Calculated properties

* zinc blende aluminium phosphide (space group No. 216): DFT-PBE average high-frequency dielectric constant 8.117, polarization-averaged long-wavelength refractive index 2.849, extraordinary minus ordinary refractive index 0.000 [lab value: electronic permittivity 7.54, refractive index 3 (zincblende, at 500 nm)]
* KLiMn₃Se₆ (space group No. 5), at a pressure of 12 GPa: DFT (r2SCAN) average DOS within approximately ±0.4 eV of the Fermi level 0.399 states/eV per atom, spin polarization near E_F -48.94 %, highest spin magnetic moment among all atomic sites 3.147 μ_B
* Sc₃AlO₆ (space group No. 155): SevenNet-l3i5 (machine-learned potential) E_form -3.35 eV atom⁻¹
* Fe₄CoMn (space group No. 6): DFT-PBEsol E_form 0.05 eV atom⁻¹